First-principles data

When Al₂Se₃ [C2/m, no. 12] is calculated with PBE, the average volume per atom is 23 Å³ per atom. As measured, Al2Se3 (Cc) has a volume of 24.63 Å³/atom (diffraction).